Computed values

Crystal; Space group; Theory; B_0 [GPa]; expt.
Y5Al2Te; I4/mcm; DFT-r2SCAN; 55; -
moganite (silica); C2/c; DFT-r2SCAN; 26; SiO2 (rutile type, P42/mnm): bulk modulus 306 GPa (single crystal, Brillouin scattering)